scacchite (MnCl2) (R-3m): calculated and measured properties

### Néel temperature
| source | value | notes |
|---|---|---|
| r²SCAN+U+rVV10 | 7.6 K | calculated |
| r²SCAN+U+rVV10 fit to orders, Monte Carlo | 8 K | calculated |
| expt. | 2 K | - |
| expt. | 1.96 K | by heat capacity measurements |
| expt. | 1.9 K | susceptibility peak |